Calculated properties

We ran DFT (LDA) on tetragonal MgCN$_{2}$ (I-42d, tetragonal) and found that its calculated minimum vertical band gap is 4.244 eV.
When rhombohedral SnZnS$_{3}$ (R-3, rhombohedral) is calculated with HSE06+D3(BJ), the calculated minimum vertical band gap is 2.353 eV.
We ran PBE0 on rhombohedral ZrZnO$_{3}$ (R-3, rhombohedral) (on the lattice of ZnTiO3) and found that its calculated minimum vertical band gap is 6.361 eV.
We ran DFT (r2SCAN) on monoclinic NbLaBa$_{2}$O$_{6}$ (C2/m, monoclinic) (+2% uniaxial strain along [100], other dimensions held) and found that its calculated minimum vertical band gap is 3.639 eV.
We ran GW (G₀W₀@r2SCAN) on orthorhombic Mg$_{2}$Pb$_{2}$S$_{3}$Se (Pmm2, orthorhombic) and found that its calculated minimum vertical band gap is 1.723 eV.
When triclinic PdSe$_{2}$Br$_{2}$Cl$_{4}$ (P-1, triclinic) is calculated with HSE06+D3, the calculated minimum vertical band gap is 3.004 eV.
When SnSi3 (R3m) (-0.8% biaxial strain in the (0001) plane) is calculated with hybrid DFT (HSE06), the calculated minimum vertical band gap is 1.068 eV.
We ran DD-RSH-CAM on ScIn3AlN5 (R3m) (+1% uniaxial strain along [1-100]) and found that its calculated minimum vertical band gap is 1.615 eV.
When triclinic Ga$_{4}$In$_{2}$NP$_{4}$As (P1, triclinic) is calculated with DFT (r2SCAN), the calculated minimum vertical band gap is 0.624 eV.
We ran DFT-PBEsol on ferroelectric orthorhombic ZrO$_{2}$ and found that its calculated minimum vertical band gap is 3.969 eV. Experimentally, ZrO2 (monoclinic, P21/c) has a smallest direct gap of 5.3 eV (electron energy loss spectroscopy).
We ran DD-RSH-CAM on rhombohedral BiInNa$_{2}$Cl$_{6}$ (R3, rhombohedral) and found that its calculated minimum vertical band gap is 4.955 eV.
When theta-Al2O3 (C2/m) (+2.4% uniaxial strain along [100]) is calculated with DD-PBE0, the calculated minimum vertical band gap is 8.171 eV. Measurements on unstrained Al2O3 (α, R-3c) find a band gap of 8.8 eV (direct).
When orthorhombic AlInPAs (Pmm2, orthorhombic) is calculated with M06-SX, the calculated minimum vertical band gap is 1.729 eV.
We ran HISS on monoclinic ZnCu$_{2}$GeSeSTe$_{2}$ (Cm, monoclinic) (on the lattice of Cu2ZnSiSeSTe2) (remark: doubtful) and found that its calculated minimum vertical band gap is 0.937 eV.
We ran DD-r2SCANH on ZrSnPtS6 (P3m1) (+1.5% shear strain between [1-100] and [0001]) and found that its calculated minimum vertical band gap is 2.051 eV.
When orthorhombic GaIn$_{2}$PAs$_{2}$ (Imm2, orthorhombic) is calculated with GW (G₀W₀@r2SCAN), the calculated minimum vertical band gap is 0.850 eV.
When tetragonal Al$_{2}$SbBi (I-42d, tetragonal) (on the lattice of Ga2SbBi) is calculated with hybrid DFT (HSE06), the calculated minimum vertical band gap is 1.259 eV.
We ran r2SCANh on zinc-blende GaAs (F-43m, cubic) (+1.5% uniaxial strain along [001]) and found that its calculated minimum vertical band gap is 1.353 eV. Experimentally, unstrained GaAs (zincblende, F-43m) has a band gap of 1.4 eV.
We ran hybrid DFT (HSE06) on monoclinic Sc$_{2}$GeSe$_{4}$ (C2/m, monoclinic) and found that its calculated minimum vertical band gap is 1.557 eV.
When Be2Sn2PAs3 (C2) (+3% biaxial strain in the (001) plane, other dimensions held) is calculated with DFT-PBEsol, the calculated minimum vertical band gap is 0.754 eV.
When tetragonal Al$_{3}$As$_{2}$Sb (I-4m2, tetragonal) (at 2 GPa) is calculated with HSEsol, the calculated minimum vertical band gap is 1.913 eV.
When BAlAs2 (Pmm2) (+3% biaxial strain in the (001) plane) is calculated with hybrid DFT (HSE06), the calculated minimum vertical band gap is 0.800 eV, the ΔE vs. the undeformed cell is 17.47 meV/atom and the half-trace of the in-plane stress tensor (compression negative) is 5.031 GPa.
When orthorhombic Pb$_{2}$CdS$_{3}$ (Immm, orthorhombic) is calculated with CAM-B3LYP, the calculated minimum vertical band gap is 4.223 eV.
When trigonal GaRbAsH (P3m1, trigonal) (on the lattice of RbAlAsH) is calculated with evGW@r2SCAN, the calculated minimum vertical band gap is 2.241 eV.
When triclinic Ga$_{2}$ZnSeSTe$_{2}$ (P1, triclinic) (-3% biaxial strain in the (100) plane, other dimensions held) is calculated with hybrid DFT (HSE06), the calculated minimum vertical band gap is 2.312 eV.
When rhombohedral Sc$_{2}$MgGeO$_{6}$ (R-3, rhombohedral) (on the lattice of MgY2GeO6) is calculated with DFT-PBEsol, the calculated minimum vertical band gap is 4.351 eV.
We ran M06-SX on Ba2AlNbO6 (Fm-3m) (+2% uniaxial strain along [111]) and found that its calculated minimum vertical band gap is 4.981 eV.
We ran GW (G₀W₀@r2SCAN) on trigonal Al$_{5}$GaPAs$_{5}$ (P3m1, trigonal) (+2.4% biaxial strain in the (0001) plane, other dimensions held) and found that its calculated minimum vertical band gap is 2.015 eV.
We ran hybrid DFT (HSE06) on tetragonal Ga$_{2}$InP$_{2}$As (I-4m2, tetragonal) (at 3 GPa) and found that its calculated minimum vertical band gap is 1.853 eV.
We ran r2SCAN+D3(BJ)-ATM on monoclinic ZrHfO$_{4}$ (C2/m, monoclinic) and found that its calculated minimum vertical band gap is 4.917 eV.
We ran hybrid DFT (HSE06) on ZnGeO3 (C2/m) (on the lattice of ZnSnO3) and found that its calculated minimum vertical band gap is 2.538 eV.
When orthorhombic GaInS$_{3}$ (Cmc2$_{1}$, orthorhombic) is calculated with DD-r2SCANH, the calculated minimum vertical band gap is 3.417 eV. In experiments on GaInS3 (P61), the band gap is 2.73 eV (imaging spectroscopic ellipsometry).